{"compound": "δ-Ni₃Sb", "method": "DFT-PBEsol", "lattice constant a [Å]": 4.224, "b-axis lattice constant [Å]": 5.255, "lattice parameter c [Å]": 4.477, "crystallographic density D_x [g/cc]": 9.954, "⟨d_NN⟩ [Å]": 2.551, "observed": "a = 4.301, b = 5.35, c = 4.526 Å (diffraction, on the paper's own axes)"}
{"compound": "Sr₂TiVO₆", "space_group": "P4/mmm, no. 123", "method": "DFT-PBE", "lattice constant a [Å]": 5.531, "lattice parameter c [Å]": 3.898, "crystallographic density D_x [g/cc]": 5.152, "⟨d_NN⟩ [Å]": 2.104, "smallest first-neighbour distance of strontium [Å]": 2.761, "longest center-to-vertex distance in the Sr coordination polyhedron [Å]": 2.766}